Calculated properties

Task: estimate the RPBE result for the barium lanthanum indium selenide BaLa2In2Se7 in #55.
Answer: volume 29.6 Å³ per atom

Task: estimate the r2SCAN+U result for Cu3CdTi4O12 in Im-3.
Answer: volume 10.1 Å³ per atom
When it is measured, the volume is 10.09 Å³/atom (diffraction).

Task: estimate the vdW-DF-cx result for CdEuGeS4 in #40.
Answer: volume 22.9 Å³ per atom

Q: What does r2SCAN+D4 give for TaCl3 in C2/m?
A: The volume is 23.6 Å³ per atom.
Measurements on TaCl3 (Fd-3m) find a volume of 41.17 Å³/atom (diffraction).

Q: What does r2SCAN+D3 give for foordite tin niobate?
A: The volume is 12.9 Å³ per atom.
In experiments on it, the volume is 12.87 Å³/atom (diffraction).

Q: What does rev-vdW-DF2 give for Pd2In3 intermetallic in #164?
A: The volume is 20.2 Å³ per atom.

Q: What does PBE give for nickelous sulfate in #63?
A: The volume is 11.1 Å³ per atom.
In the lab, it shows a volume of 10.68 Å³/atom (diffraction).

Task: estimate the SCAN result for the cesium erbium zinc telluride CsErZnTe3 in #63.
Answer: volume 35.9 Å³ per atom
In the lab, CsErZnTe3 (Cmcm) shows a volume of 35.01 Å³/atom (153 K, diffraction).

Task: estimate the r2SCAN0 result for chalcopyrite zinc germanium diarsenide.
Answer: volume 22.2 Å³ per atom
When it is measured, the volume is 22.40 Å³/atom (diffraction).

Task: estimate the PBE result for the rubidium lead chloride RbPb2Cl5 in #14.
Answer: volume 30.4 Å³ per atom

Q: What does OFR2 give for Hg3AsS4Br in P63mc?
A: The volume is 25.1 Å³ per atom.

Task: estimate the LDA result for defect chalcopyrite mercury selenogallate in #82.
Answer: volume 24.3 Å³ per atom